Relaxed structures from a DFT study of interstitial Fe in LiNbO3 (R3c)

They can include metastable forms and reference structures, such as a clean host or a free molecule. Learned potentials proposed many of the starting structures, and made any amorphous part.

A periodic cell (FeLi16Nb16O48, charge +1, net moment 3 μB), relaxed in HSE06 with forces of up to 0.14 eV/Å left:
81
Lattice="-5.1376 -8.8986 0 -10.2753 0 0 -5.1376 -2.9662 -9.2559" pbc="T T T"
Nb -17.968 -10.4 -8.811
Nb -15.412 -5.954 -8.611
Nb -10.342 -5.877 -8.558
Nb -12.88 -10.367 -8.545
O -12.21 -8.838 -7.679
O -14.415 -7.249 -7.662
O -9.335 -7.197 -7.664
O -11.958 -6.119 -7.674
O -9.701 -4.363 -7.669
O -6.721 -2.761 -7.66
O -14.5 -10.562 -7.647
O -9.322 -10.544 -7.605
O -17.45 -8.873 -7.626
O -6.795 -6.14 -7.645
O -14.822 -4.402 -7.614
O -11.905 -2.706 -7.644
Li -15.468 -8.896 -7.02
Li -12.858 -4.418 -7.001
Li -7.746 -4.434 -6.994
Fe -10.253 -8.893 -6.874
Li -17.995 -10.342 -6.312
Nb -7.641 -7.371 -6.308
Nb -5.134 -3.018 -6.274
Nb -12.941 -7.378 -6.236
Nb -10.31 -2.954 -6.233
O -16.183 -10.335 -5.36
O -10.937 -10.339 -5.361
O -13.88 -8.717 -5.352
O -11.225 -7.634 -5.414
O -11.309 -4.264 -5.36
O -8.684 -3.153 -5.35
O -8.688 -8.762 -5.338
O -16.349 -7.612 -5.348
O -13.515 -5.871 -5.342
O -8.364 -5.884 -5.342
O -6.154 -4.246 -5.31
O -13.75 -3.075 -5.347
Li -12.864 -10.374 -4.688
Li -10.303 -5.939 -4.697
Li -5.155 -5.915 -4.612
Li -2.6 -1.463 -4.215
Nb -7.734 -4.478 -3.977
Nb -15.451 -8.879 -3.914
Nb -10.28 -8.915 -3.926
Nb -12.86 -4.412 -3.909
O -11.933 -9.089 -3.051
O -4.23 -4.64 -3.061
O -9.311 -1.299 -3.058
O -6.798 -9.108 -3
O -14.815 -7.364 -3.048
O -9.687 -7.378 -3.037
O -6.73 -5.752 -3.034
O -11.872 -5.731 -3.05
O -9.373 -4.632 -3.027
O -12.238 -2.906 -2.986
O -7.141 -2.928 -3.006
O -4.161 -1.301 -2.987
Li -12.873 -7.389 -2.499
Li -5.177 -2.974 -2.361
Li -10.293 -2.936 -2.356
Li -7.733 -7.421 -2.344
Nb -10.231 -5.874 -1.678
Nb -7.701 -1.502 -1.687
Nb -5.204 -5.903 -1.619
Nb -2.599 -1.47 -1.526
O -13.525 -8.835 -0.755
O -13.808 -6.097 -0.757
O -8.379 -8.835 -0.693
O -11.279 -7.184 -0.703
O -6.154 -7.224 -0.721
O -8.646 -6.131 -0.731
O -10.922 -4.386 -0.697
O -5.809 -4.378 -0.74
O -3.59 -2.786 -0.681
O -8.751 -2.728 -0.691
O -11.236 -1.662 -0.674
O -6.1 -1.669 -0.727
Li -10.285 -8.861 -0.022
Li -5.167 -8.891 -0.032
Li -7.727 -4.413 -0.049
Li -2.589 -4.442 -0.036

A periodic cell (FeLi16Nb16O48, charge +6, net moment 2 μB), relaxed in DD-RSH-CAM with forces of up to 0.18 eV/Å left:
81
Lattice="-5.1376 -8.8986 0 -10.2753 0 0 -5.1376 -2.9662 -9.2559" pbc="T T T"
Li -12.811 -7.332 -9.237
Li -7.734 -7.317 -9.241
Nb -17.836 -10.393 -8.55
Nb -12.98 -10.316 -8.603
Nb -15.424 -6.034 -8.598
Nb -10.261 -5.937 -8.422
O -9.39 -10.475 -7.772
O -14.693 -4.411 -7.7
O -6.79 -2.878 -7.733
O -14.529 -10.653 -7.643
O -12.268 -8.961 -7.625
O -17.364 -8.873 -7.603
O -14.375 -7.229 -7.647
O -9.21 -7.208 -7.58
O -11.885 -6.25 -7.592
O -6.692 -6.148 -7.63
O -9.717 -4.411 -7.551
O -11.913 -2.785 -7.561
Li -10.301 -8.743 -7.077
Li -7.823 -4.543 -7.102
Li -12.746 -4.583 -7.017
Li -15.402 -8.892 -6.89
Nb -5.158 -2.926 -6.896
Nb -7.664 -7.475 -6.199
Nb -12.907 -7.438 -6.211
Nb -10.298 -2.915 -6.19
O -10.901 -10.562 -5.325
O -16.036 -10.329 -5.307
O -13.891 -8.72 -5.318
O -8.695 -8.676 -5.265
O -11.218 -7.785 -5.338
O -16.336 -7.639 -5.307
O -13.432 -5.925 -5.301
O -8.226 -5.818 -5.335
O -11.395 -4.225 -5.304
O -5.999 -4.178 -5.334
O -8.69 -3.179 -5.263
O -13.95 -3.083 -5.323
Li -10.299 -5.975 -4.871
Li -15.354 -5.988 -4.746
Li -12.925 -10.344 -4.644
Li -7.667 -10.302 -4.607
Fe -5.161 -2.964 -4.067
Nb -7.893 -4.47 -3.966
Nb -15.418 -8.889 -3.886
Nb -10.304 -8.799 -3.917
Nb -12.749 -4.487 -3.887
O -4.327 -4.428 -3.159
O -6.852 -3.006 -3.128
O -4.303 -1.506 -3.124
O -11.886 -9.161 -3.031
O -6.772 -9.172 -3.017
O -9.689 -7.365 -2.976
O -14.811 -7.337 -2.966
O -6.785 -5.747 -3.017
O -9.406 -4.656 -2.993
O -12.251 -2.964 -2.997
O -9.239 -1.254 -2.999
O -11.916 -5.788 -2.923
Li -12.878 -7.537 -2.487
Li -7.766 -7.538 -2.379
Li -10.261 -2.874 -2.331
Nb -5.399 -5.93 -1.726
Li -5.107 -2.991 -1.733
Nb -10.308 -5.921 -1.587
Nb -7.685 -1.458 -1.561
Nb -2.557 -1.513 -1.568
O -8.36 -8.866 -0.779
O -8.714 -2.777 -0.763
Li -15.401 -8.886 -0.718
O -13.424 -8.831 -0.719
O -11.321 -7.214 -0.666
O -6.198 -7.219 -0.737
O -8.699 -6.154 -0.678
O -13.791 -6.006 -0.7
O -10.905 -4.412 -0.679
O -11.228 -1.715 -0.709
O -5.707 -4.46 -0.649
O -3.592 -2.747 -0.623
O -6.099 -1.757 -0.633
Li -5.079 -0.113 -0.06

A periodic cell (FeLi16Nb16O48, charge +3, net moment 5 μB), relaxed in DD-RSH-CAM with forces of up to 0.13 eV/Å left:
81
Lattice="-5.1376 -8.8986 0 -10.2753 0 0 -5.1376 -2.9662 -9.2559" pbc="T T T"
Nb -17.914 -10.324 -8.783
Nb -12.876 -10.409 -8.555
Nb -15.41 -5.918 -8.565
Nb -10.367 -5.883 -8.568
O -17.425 -8.886 -7.666
O -12.123 -8.874 -7.651
O -14.407 -7.224 -7.664
O -11.953 -6.151 -7.674
O -6.794 -6.183 -7.677
O -9.738 -4.391 -7.658
O -6.702 -2.759 -7.666
O -14.468 -10.587 -7.641
O -9.34 -10.476 -7.627
O -9.397 -7.287 -7.639
O -14.816 -4.395 -7.644
O -11.92 -2.673 -7.64
Li -15.434 -8.907 -6.997
Li -12.826 -4.411 -7.003
Li -7.771 -4.406 -6.993
Fe -10.285 -8.899 -6.887
Li -18 -10.348 -6.296
Nb -7.662 -7.323 -6.263
Nb -5.141 -3.021 -6.25
Nb -12.95 -7.376 -6.234
Nb -10.314 -2.954 -6.219
O -8.755 -8.75 -5.466
O -16.165 -10.337 -5.358
O -10.885 -10.28 -5.445
O -13.907 -8.695 -5.363
O -11.216 -7.69 -5.438
O -8.344 -5.87 -5.363
O -11.329 -4.24 -5.357
O -13.777 -3.081 -5.358
O -16.404 -7.629 -5.331
O -13.479 -5.884 -5.33
O -6.16 -4.224 -5.323
O -8.701 -3.176 -5.337
Li -12.868 -10.35 -4.706
Li -10.309 -5.927 -4.719
Li -5.149 -5.918 -4.588
Li -2.58 -1.498 -4.201
Nb -15.455 -8.896 -3.901
Nb -10.291 -8.885 -3.864
Nb -12.853 -4.423 -3.894
Nb -7.729 -4.413 -3.915
O -14.849 -7.371 -3.058
O -9.667 -7.363 -3.057
O -4.216 -4.664 -3.069
O -11.922 -9.11 -3.047
O -6.791 -9.139 -2.996
O -11.853 -5.716 -3.041
O -6.73 -5.711 -3.042
O -9.357 -4.661 -3.024
O -12.266 -2.912 -2.971
O -7.126 -2.906 -3.034
O -9.296 -1.281 -3.036
O -4.149 -1.274 -2.997
Li -12.889 -7.373 -2.514
Li -7.707 -7.416 -2.362
Li -5.161 -2.97 -2.363
Li -10.308 -2.931 -2.371
Nb -10.236 -5.853 -1.638
Nb -5.202 -5.904 -1.624
Nb -7.755 -1.478 -1.621
Nb -2.588 -1.486 -1.519
O -11.285 -7.221 -0.765
O -13.812 -6.128 -0.769
O -13.512 -8.855 -0.733
O -8.341 -8.839 -0.675
O -6.174 -7.198 -0.732
O -8.679 -6.139 -0.701
O -10.898 -4.4 -0.707
O -5.779 -4.385 -0.741
O -8.758 -2.754 -0.711
O -3.602 -2.761 -0.66
O -11.242 -1.701 -0.659
O -6.136 -1.704 -0.706
Li -2.603 -4.426 -0.067
Li -10.28 -8.895 -0.03
Li -5.166 -8.85 -0.048
Li -7.709 -4.432 -0.049

A periodic cell (FeLi16Nb16O48, charge +2, net moment 4 μB), relaxed in DD-RSH-CAM with forces of up to 0.24 eV/Å left:
81
Lattice="-5.1376 -8.8986 0 -10.2753 0 0 -5.1376 -2.9662 -9.2559" pbc="T T T"
Nb -17.947 -10.346 -8.763
Nb -15.415 -5.914 -8.557
Nb -10.34 -5.886 -8.556
Nb -12.882 -10.374 -8.545
O -17.432 -8.898 -7.661
O -12.236 -8.841 -7.675
O -14.421 -7.217 -7.66
O -9.314 -7.186 -7.673
O -6.779 -6.182 -7.668
O -11.942 -6.147 -7.667
O -9.728 -4.367 -7.667
O -6.698 -2.739 -7.661
O -14.483 -10.589 -7.646
O -9.29 -10.568 -7.64
O -14.818 -4.41 -7.641
O -11.897 -2.684 -7.646
Li -15.435 -8.9 -6.999
Li -12.835 -4.415 -7.003
Li -7.757 -4.413 -6.995
Fe -10.269 -8.902 -6.922
Li -17.991 -10.374 -6.281
Nb -12.937 -7.374 -6.232
Nb -7.679 -7.349 -6.248
Nb -10.307 -2.956 -6.227
Nb -5.162 -3.005 -6.234
O -16.161 -10.337 -5.363
O -10.91 -10.349 -5.381
O -8.684 -8.762 -5.408
O -13.905 -8.693 -5.357
O -11.241 -7.664 -5.412
O -8.347 -5.883 -5.351
O -11.325 -4.241 -5.36
O -13.776 -3.088 -5.355
O -16.38 -7.619 -5.34
O -13.493 -5.87 -5.337
O -6.167 -4.257 -5.333
O -8.694 -3.179 -5.339
Li -12.874 -10.357 -4.686
Li -10.316 -5.926 -4.701
Li -5.148 -5.918 -4.6
Li -2.584 -1.475 -4.199
Nb -15.447 -8.887 -3.911
Nb -10.291 -8.891 -3.904
Nb -12.861 -4.414 -3.906
Nb -7.732 -4.426 -3.92
O -11.917 -9.118 -3.056
O -9.679 -7.371 -3.065
O -11.862 -5.713 -3.051
O -4.219 -4.66 -3.062
O -9.295 -1.282 -3.053
O -6.785 -9.128 -2.999
O -14.842 -7.368 -3.049
O -6.727 -5.717 -3.033
O -9.36 -4.67 -3.037
O -12.264 -2.905 -2.987
O -7.126 -2.919 -3.034
O -4.146 -1.267 -3.001
Li -12.877 -7.381 -2.502
Li -7.72 -7.415 -2.353
Li -5.157 -2.958 -2.355
Li -10.306 -2.934 -2.362
Nb -10.261 -5.869 -1.639
Nb -5.201 -5.899 -1.617
Nb -7.742 -1.485 -1.627
Nb -2.591 -1.467 -1.526
O -13.511 -8.854 -0.753
O -11.293 -7.226 -0.776
O -13.817 -6.123 -0.756
O -8.35 -8.834 -0.687
O -6.171 -7.192 -0.72
O -8.687 -6.147 -0.72
O -10.909 -4.405 -0.718
O -5.779 -4.383 -0.733
O -8.753 -2.76 -0.722
O -3.609 -2.752 -0.688
O -11.243 -1.691 -0.665
O -6.132 -1.689 -0.723
Li -2.603 -4.412 -0.053
Li -10.285 -8.885 -0.033
Li -5.169 -8.86 -0.033
Li -7.721 -4.43 -0.038

A periodic cell (FeLi16Nb16O48, charge +1, net moment 3 μB), relaxed in DD-RSH-CAM with forces of up to 0.11 eV/Å left:
81
Lattice="-5.1376 -8.8986 0 -10.2753 0 0 -5.1376 -2.9662 -9.2559" pbc="T T T"
Nb -17.981 -10.362 -8.749
Nb -15.41 -5.908 -8.551
Nb -10.37 -5.865 -8.589
Nb -12.879 -10.375 -8.54
O -9.294 -10.583 -7.661
O -17.452 -8.895 -7.658
O -12.238 -8.841 -7.678
O -14.408 -7.216 -7.666
O -9.361 -7.22 -7.701
O -11.952 -6.136 -7.678
O -6.726 -6.128 -7.651
O -14.79 -4.386 -7.656
O -9.729 -4.374 -7.68
O -6.704 -2.756 -7.671
O -14.483 -10.582 -7.644
O -11.898 -2.683 -7.645
Li -15.464 -8.855 -6.974
Li -12.847 -4.424 -6.987
Li -7.749 -4.431 -6.987
Fe -10.266 -8.838 -6.896
Li -17.984 -10.362 -6.26
Nb -7.743 -7.343 -6.294
Nb -5.163 -3.001 -6.25
Nb -12.913 -7.384 -6.225
Nb -10.302 -2.956 -6.228
O -16.162 -10.368 -5.357
O -10.922 -10.329 -5.427
O -13.857 -8.7 -5.351
O -11.237 -7.625 -5.369
O -11.322 -4.246 -5.361
O -13.783 -3.092 -5.356
O -8.718 -8.869 -5.299
O -16.322 -7.696 -5.305
O -13.492 -5.868 -5.346
O -8.37 -5.87 -5.347
O -6.157 -4.258 -5.347
O -8.685 -3.177 -5.349
Li -12.875 -10.351 -4.666
Li -5.165 -5.958 -4.663
Li -10.314 -5.913 -4.665
Li -2.628 -1.444 -4.187
Nb -10.226 -8.884 -3.905
Nb -15.488 -8.822 -3.947
Nb -12.863 -4.419 -3.911
Nb -7.738 -4.447 -3.933
O -11.892 -9.139 -3.075
O -4.218 -4.654 -3.062
O -7.115 -2.931 -3.061
O -9.274 -1.272 -3.076
O -6.78 -9.132 -2.972
O -14.825 -7.356 -3.026
O -9.662 -7.362 -3.039
O -11.857 -5.713 -3.047
O -6.732 -5.728 -3.037
O -9.36 -4.665 -3.032
O -12.266 -2.91 -2.994
O -4.149 -1.288 -2.953
Li -12.854 -7.413 -2.512
Li -5.163 -2.952 -2.351
Li -10.298 -2.91 -2.369
Li -7.721 -7.415 -2.333
Nb -7.768 -1.473 -1.691
Nb -10.271 -5.873 -1.623
Nb -5.192 -5.904 -1.626
Nb -2.586 -1.471 -1.523
O -13.498 -8.841 -0.768
O -11.294 -7.223 -0.761
O -5.79 -4.385 -0.751
O -8.74 -2.757 -0.755
O -8.349 -8.837 -0.681
O -6.174 -7.19 -0.725
O -13.817 -6.117 -0.745
O -8.685 -6.143 -0.713
O -10.91 -4.405 -0.708
O -3.591 -2.763 -0.674
O -11.229 -1.687 -0.677
O -6.134 -1.704 -0.741
Li -10.294 -8.88 -0.043
Li -5.173 -8.874 -0.045
Li -7.736 -4.42 -0.041
Li -2.612 -4.415 -0.016

A periodic cell (FeLi16Nb16O48, net moment 4 μB), relaxed in DD-RSH-CAM with forces of up to 0.20 eV/Å left:
81
Lattice="-5.1376 -8.8986 0 -10.2753 0 0 -5.1376 -2.9662 -9.2559" pbc="T T T"
Li -17.964 -7.4 -9.253
Nb -17.982 -10.408 -8.829
Nb -12.881 -10.383 -8.552
Nb -15.341 -5.948 -8.609
Nb -10.351 -5.874 -8.552
O -14.489 -10.592 -7.655
O -9.298 -10.559 -7.677
O -12.264 -8.833 -7.686
O -9.378 -7.222 -7.653
O -6.819 -6.196 -7.683
O -11.961 -6.134 -7.67
O -9.724 -4.383 -7.653
O -11.88 -2.679 -7.651
O -6.715 -2.745 -7.666
O -17.433 -8.872 -7.631
O -14.426 -7.274 -7.642
O -14.826 -4.486 -7.599
Li -15.461 -8.92 -7.043
Li -12.842 -4.412 -7.001
Fe -10.308 -8.877 -6.899
Li -7.687 -4.472 -6.944
Li -17.983 -10.287 -6.31
Nb -7.619 -7.363 -6.308
Nb -5.083 -2.967 -6.311
Nb -12.939 -7.367 -6.217
Nb -10.318 -2.949 -6.223
O -16.155 -10.323 -5.362
O -10.93 -10.207 -5.358
O -8.673 -8.754 -5.391
O -11.27 -7.578 -5.38
O -8.362 -5.905 -5.377
O -11.336 -4.238 -5.36
O -13.885 -8.697 -5.332
O -16.359 -7.607 -5.317
O -13.53 -5.853 -5.347
O -6.26 -4.244 -5.308
O -8.724 -3.153 -5.33
O -13.742 -3.043 -5.343
Li -12.805 -10.371 -4.711
Li -10.256 -5.937 -4.667
Li -5.166 -5.871 -4.627
Li -2.591 -1.464 -4.189
Nb -7.654 -4.469 -3.999
Nb -15.436 -8.877 -3.901
Nb -10.29 -8.919 -3.946
Nb -12.875 -4.407 -3.912
O -11.913 -9.096 -3.07
O -9.701 -7.35 -3.069
O -11.906 -5.706 -3.053
O -9.391 -4.692 -3.057
O -4.244 -4.645 -3.073
O -6.779 -9.13 -2.999
O -14.81 -7.384 -3.021
O -6.713 -5.773 -3.028
O -7.139 -2.992 -3.008
O -12.27 -2.902 -2.979
O -9.308 -1.293 -3.041
O -4.145 -1.263 -2.998
Li -12.834 -7.399 -2.47
Li -7.756 -7.422 -2.364
Li -10.262 -3.002 -2.353
Li -5.165 -2.968 -2.336
Nb -10.224 -5.863 -1.7
Nb -7.681 -1.484 -1.712
Nb -5.202 -5.902 -1.615
Nb -2.592 -1.477 -1.517
O -11.299 -7.207 -0.78
O -13.524 -8.786 -0.711
O -8.365 -8.832 -0.694
O -6.156 -7.204 -0.706
O -8.669 -6.155 -0.733
O -13.821 -6.075 -0.748
O -10.926 -4.421 -0.743
O -5.802 -4.397 -0.729
O -8.828 -2.766 -0.664
O -3.609 -2.767 -0.677
O -6.103 -1.704 -0.712
O -11.273 -1.665 -0.647
Li -5.146 -8.868 -0.016
Li -10.291 -8.85 -0.013
Li -7.731 -4.45 0

A periodic cell (FeLi16Nb16O48, charge -1, net moment 7 μB), relaxed in DD-RSH-CAM with forces of up to 0.15 eV/Å left:
81
Lattice="-5.1376 -8.8986 0 -10.2753 0 0 -5.1376 -2.9662 -9.2559" pbc="T T T"
Nb -15.442 -6.012 -8.679
Nb -17.94 -10.383 -8.598
Nb -12.885 -10.337 -8.573
Nb -10.273 -5.927 -8.433
O -9.319 -10.541 -7.752
O -6.774 -2.811 -7.782
O -14.503 -10.603 -7.66
O -17.356 -8.895 -7.656
O -12.232 -8.884 -7.651
O -14.399 -7.215 -7.684
O -6.749 -6.136 -7.697
O -14.768 -4.408 -7.744
O -11.834 -2.788 -7.669
O -9.288 -7.241 -7.602
O -11.921 -6.146 -7.63
O -9.642 -4.413 -7.601
Li -15.407 -8.895 -6.955
Li -10.268 -8.923 -6.971
Li -7.698 -4.459 -6.96
Li -12.863 -4.44 -6.953
Nb -5.149 -3.007 -6.572
Nb -7.629 -7.412 -6.303
Nb -12.893 -7.397 -6.223
Nb -10.275 -2.93 -6.224
O -10.911 -10.434 -5.373
O -13.873 -8.727 -5.355
O -11.268 -7.596 -5.368
O -16.063 -10.341 -5.339
O -8.758 -8.698 -5.264
O -16.327 -7.648 -5.339
O -13.506 -5.911 -5.326
O -8.365 -5.846 -5.277
O -11.285 -4.268 -5.346
O -6.161 -4.284 -5.261
O -13.769 -3.232 -5.282
O -8.68 -3.144 -5.332
Li -12.844 -10.367 -4.696
Li -7.72 -10.357 -4.694
Li -10.284 -5.952 -4.65
Li -15.426 -5.946 -4.684
Nb -10.266 -8.88 -4.066
Nb -7.745 -4.568 -3.997
Nb -12.778 -4.405 -3.951
Fe -5.146 -2.967 -4.003
Nb -15.418 -8.892 -3.905
O -11.902 -9.155 -3.027
O -6.767 -9.131 -3.031
O -14.801 -7.369 -3.029
O -9.637 -7.3 -2.953
O -11.861 -5.758 -3.043
O -6.714 -5.757 -2.992
O -9.357 -4.623 -3.003
O -4.226 -4.589 -3.022
O -12.179 -2.959 -2.996
O -7.005 -2.949 -3.04
O -4.119 -1.474 -3.005
O -9.274 -1.285 -3.041
Li -12.814 -7.439 -2.363
Li -7.72 -7.433 -2.342
Li -10.253 -2.962 -2.324
Li -5.114 -2.98 -1.759
Nb -10.219 -5.996 -1.711
Nb -7.645 -1.476 -1.665
Nb -5.141 -5.921 -1.602
Nb -2.629 -1.473 -1.616
O -13.43 -8.869 -0.755
O -8.37 -8.845 -0.767
O -13.784 -6.138 -0.755
O -8.71 -2.76 -0.776
O -11.246 -1.702 -0.753
O -11.286 -7.199 -0.72
O -6.144 -7.215 -0.736
O -8.631 -6.129 -0.69
O -10.886 -4.389 -0.727
O -5.732 -4.413 -0.659
O -6.074 -1.737 -0.658
O -3.583 -2.769 -0.636
Li -15.405 -8.914 -0.244
Li -12.814 -4.453 -0.082
Li -10.291 -8.89 -0.042
Li -7.703 -4.415 -0.036

A periodic cell (FeLi16Nb16O48, charge -2, net moment 4 μB), relaxed in DD-RSH-CAM with forces of up to 0.17 eV/Å left:
81
Lattice="-5.1376 -8.8986 0 -10.2753 0 0 -5.1376 -2.9662 -9.2559" pbc="T T T"
Nb -15.437 -6.004 -8.668
Nb -17.942 -10.38 -8.585
Nb -12.859 -10.317 -8.599
Nb -10.264 -5.961 -8.449
O -6.783 -2.806 -7.773
O -14.485 -10.539 -7.712
O -9.312 -10.547 -7.74
O -17.334 -8.9 -7.654
O -12.208 -8.862 -7.651
O -14.415 -7.214 -7.675
O -6.747 -6.124 -7.697
O -14.763 -4.405 -7.748
O -11.838 -2.797 -7.669
O -9.282 -7.273 -7.608
O -11.929 -6.145 -7.645
O -9.626 -4.471 -7.591
Li -10.264 -8.938 -6.964
Li -12.842 -4.45 -6.98
Li -7.698 -4.459 -6.95
Li -15.401 -8.896 -6.944
Nb -5.163 -3.017 -6.547
Nb -7.63 -7.407 -6.295
Nb -10.201 -2.912 -6.304
Nb -12.877 -7.401 -6.225
O -10.913 -10.445 -5.353
O -13.859 -8.711 -5.354
O -11.256 -7.586 -5.351
O -16.079 -10.241 -5.282
O -8.767 -8.732 -5.272
O -16.34 -7.586 -5.328
O -13.506 -5.91 -5.338
O -8.399 -5.851 -5.266
O -11.33 -4.271 -5.28
O -6.168 -4.307 -5.267
O -13.796 -3.22 -5.259
O -8.647 -3.135 -5.33
Li -17.996 -10.363 -4.733
Li -12.831 -10.366 -4.662
Li -15.399 -5.951 -4.667
Li -10.285 -5.931 -4.651
Nb -10.261 -8.877 -4.053
Nb -15.473 -8.966 -3.951
Nb -7.772 -4.565 -3.993
Nb -12.716 -4.402 -3.994
Fe -5.158 -2.995 -3.987
O -11.91 -9.158 -3.033
O -6.805 -9.111 -2.996
O -14.839 -7.358 -3.04
O -9.631 -7.298 -2.953
O -11.877 -5.772 -3.008
O -6.756 -5.743 -2.978
O -9.378 -4.606 -3.012
O -4.26 -4.598 -3.021
O -12.203 -2.953 -2.968
O -7.018 -2.94 -3.038
O -4.153 -1.48 -2.978
O -9.28 -1.275 -3.021
Li -12.858 -7.464 -2.381
Li -7.701 -7.427 -2.338
Li -10.26 -2.968 -2.318
Li -5.072 -2.987 -1.766
Nb -10.239 -5.997 -1.701
Nb -5.103 -5.936 -1.662
Nb -7.644 -1.482 -1.664
Nb -2.623 -1.47 -1.625
O -13.424 -8.874 -0.754
O -8.37 -8.845 -0.76
O -8.707 -2.766 -0.77
O -11.267 -7.22 -0.712
O -6.149 -7.208 -0.747
O -13.771 -6.156 -0.75
O -8.635 -6.103 -0.706
O -10.894 -4.393 -0.721
O -5.716 -4.424 -0.672
O -11.243 -1.702 -0.747
O -6.071 -1.736 -0.665
O -3.573 -2.77 -0.625
Li -15.398 -8.906 -0.26
Li -10.279 -8.904 -0.081
Li -12.814 -4.451 -0.106
Li -7.67 -4.418 -0.064

A periodic cell (FeLi16Nb16O48, charge +4, net moment 2 μB), relaxed in DD-RSH-CAM with forces of up to 0.16 eV/Å left:
81
Lattice="-5.1376 -8.8986 0 -10.2753 0 0 -5.1376 -2.9662 -9.2559" pbc="T T T"
Nb -17.865 -10.29 -8.819
Nb -15.398 -5.909 -8.601
Nb -10.373 -5.928 -8.557
Nb -12.839 -10.392 -8.535
O -17.426 -8.861 -7.686
O -14.406 -7.233 -7.665
O -11.971 -6.166 -7.694
O -6.802 -6.163 -7.686
O -9.761 -4.415 -7.655
O -6.687 -2.776 -7.686
O -14.445 -10.593 -7.641
O -12.024 -8.906 -7.595
O -9.462 -7.371 -7.581
O -14.804 -4.378 -7.646
O -11.957 -2.65 -7.629
O -9.424 -10.324 -7.53
Li -15.451 -8.927 -7.002
Li -12.798 -4.415 -7.009
Li -7.794 -4.369 -7.01
Fe -10.263 -8.913 -6.688
Li -17.985 -10.33 -6.305
Nb -12.973 -7.402 -6.282
Nb -7.662 -7.277 -6.32
Nb -5.117 -3.033 -6.286
Nb -10.318 -2.957 -6.226
O -10.894 -10.214 -5.473
O -8.827 -8.769 -5.501
O -11.14 -7.74 -5.497
O -16.172 -10.339 -5.364
O -13.914 -8.699 -5.373
O -8.341 -5.855 -5.374
O -11.333 -4.241 -5.36
O -13.782 -3.081 -5.361
O -16.457 -7.653 -5.338
O -13.434 -5.925 -5.331
O -6.154 -4.173 -5.315
O -8.71 -3.173 -5.34
Li -12.904 -10.345 -4.71
Li -10.287 -5.909 -4.742
Li -5.144 -5.926 -4.571
Li -2.578 -1.555 -4.19
Nb -15.48 -8.91 -3.903
Nb -12.836 -4.439 -3.89
Nb -7.717 -4.39 -3.918
Nb -10.291 -8.889 -3.811
O -14.879 -7.371 -3.075
O -4.208 -4.687 -3.081
O -6.811 -9.163 -2.997
O -11.934 -9.08 -3.02
O -9.643 -7.37 -3.038
O -11.833 -5.73 -3.037
O -6.728 -5.693 -3.047
O -9.352 -4.653 -3.017
O -12.27 -2.93 -2.959
O -7.135 -2.883 -3.035
O -9.302 -1.268 -3.028
O -4.163 -1.296 -2.977
Li -12.928 -7.344 -2.544
Li -7.678 -7.421 -2.353
Li -5.173 -3.003 -2.359
Li -10.313 -2.915 -2.396
Nb -5.202 -5.908 -1.631
Nb -10.197 -5.831 -1.647
Nb -7.753 -1.452 -1.603
Nb -2.606 -1.493 -1.502
O -6.185 -7.204 -0.752
O -13.802 -6.14 -0.794
O -5.775 -4.379 -0.758
O -8.327 -8.852 -0.655
O -13.532 -8.847 -0.695
O -11.262 -7.222 -0.745
O -8.663 -6.127 -0.684
O -10.888 -4.403 -0.696
O -8.763 -2.75 -0.703
O -11.239 -1.714 -0.658
O -6.152 -1.712 -0.688
O -3.601 -2.781 -0.633
Li -5.209 -8.858 -0.12
Li -12.864 -4.439 -0.132
Li -7.693 -4.405 -0.099
Li -5.111 -0.016 -0.004

A periodic cell (FeLi16Nb16O48, charge +4, net moment 4 μB), relaxed in DD-RSH-CAM with forces of up to 0.26 eV/Å left:
81
Lattice="-5.1376 -8.8986 0 -10.2753 0 0 -5.1376 -2.9662 -9.2559" pbc="T T T"
Nb -17.757 -10.33 -8.883
Nb -12.866 -10.39 -8.559
Nb -15.424 -5.902 -8.559
Nb -10.389 -5.876 -8.566
O -17.453 -8.926 -7.677
O -14.422 -7.219 -7.652
O -6.808 -6.199 -7.682
O -11.962 -6.136 -7.663
O -9.734 -4.377 -7.672
O -6.648 -2.717 -7.652
O -14.447 -10.595 -7.649
O -9.396 -10.388 -7.635
O -12.142 -8.844 -7.644
O -9.416 -7.275 -7.624
O -14.854 -4.38 -7.639
O -11.93 -2.678 -7.644
Li -15.433 -8.921 -6.975
Li -12.84 -4.374 -7.005
Li -7.795 -4.404 -7.002
Fe -10.372 -8.776 -6.821
Li -17.856 -10.332 -6.286
Nb -7.679 -7.316 -6.267
Nb -13.004 -7.349 -6.235
Nb -10.298 -2.977 -6.218
Nb -5.193 -3.042 -6.196
O -8.786 -8.778 -5.509
O -16.14 -10.342 -5.365
O -10.906 -10.285 -5.433
O -13.921 -8.683 -5.357
O -11.252 -7.669 -5.422
O -11.329 -4.24 -5.354
O -13.79 -3.047 -5.398
O -16.427 -7.65 -5.337
O -13.512 -5.861 -5.323
O -8.356 -5.889 -5.347
O -6.166 -4.274 -5.29
O -8.683 -3.191 -5.346
Li -12.896 -10.341 -4.683
Li -10.317 -5.927 -4.737
Li -5.155 -5.946 -4.525
Li -2.599 -1.511 -4.192
Nb -15.467 -8.899 -3.905
Nb -10.304 -8.884 -3.85
Nb -12.85 -4.435 -3.893
Nb -7.706 -4.426 -3.906
O -14.866 -7.364 -3.067
O -9.658 -7.362 -3.077
O -4.217 -4.668 -3.06
O -6.797 -9.151 -3
O -11.929 -9.108 -3.031
O -11.858 -5.713 -3.032
O -6.733 -5.714 -3.012
O -9.373 -4.642 -3.027
O -12.281 -2.904 -2.984
O -7.131 -2.914 -3.025
O -9.293 -1.273 -3.024
O -4.153 -1.271 -2.983
Li -12.913 -7.362 -2.61
Li -10.328 -2.894 -2.375
Li -7.686 -7.44 -2.345
Li -5.167 -2.98 -2.327
Nb -10.18 -5.812 -1.676
Nb -5.173 -5.906 -1.609
Nb -7.76 -1.481 -1.614
Nb -2.606 -1.503 -1.528
O -11.187 -7.279 -0.777
O -13.771 -6.157 -0.777
O -13.515 -8.85 -0.703
O -8.302 -8.84 -0.666
O -6.127 -7.208 -0.708
O -8.641 -6.133 -0.715
O -10.894 -4.434 -0.695
O -5.767 -4.393 -0.723
O -8.76 -2.75 -0.697
O -3.612 -2.765 -0.657
O -11.241 -1.734 -0.68
O -6.133 -1.707 -0.709
Li -15.491 -8.942 -0.228
Li -2.61 -4.419 -0.073
Li -7.697 -4.418 -0.043
Li -5.043 -0.051 -0.018
